Simulation summary

YCuNiP2 [I-4m2] was studied in PET-OMat-S (machine-learned potential) (remark: without LO-TO splitting), where its ω_max(Γ) equals 349 cm⁻¹. Lu2In [P6_3/mmc] was studied in DFT-LDA, where its density of states within about 0.2 eV of the Fermi energy equals 1.180 states/eV per atom. Within DFT-LDA, Co2HfSi2 [I4/mmm] is found to have an atomic volume of 13 Å^3/atom. Within HSE, LaTaO4 [Cmc21] is found to have an atomic volume of 14 Å^3/atom. When LaTaO4 (Cmc21) is measured, the volume is 13.72 Å³/atom (diffraction). Within r2SCAN+D3(BJ), HfZrTiS6 [P3m1] (uniaxial [11-20] strain of +1.5%) is found to have an atomic volume of 22 Å^3/atom. Within HISS, quaternary Heusler MnCoNiSn [F-43m] is found to have a magnetic moment of 1.5 Bohr magnetons per atom. In the lab, it shows a saturation moment per atom of 1.2 μB (5 K, magnetisation isotherm to 50 kOe). Within optB86b-vdW, Mn3SnGe2 [P6/mmm] is found to have an atomic volume of 16 Å^3/atom. Within SOGGA, YSc2InN4 [P4/mmm] (+2% biaxial strain in the (001) plane, other dimensions held) (remark: without LO-TO splitting) is found to have an ω_max(Γ) of 516 cm⁻¹.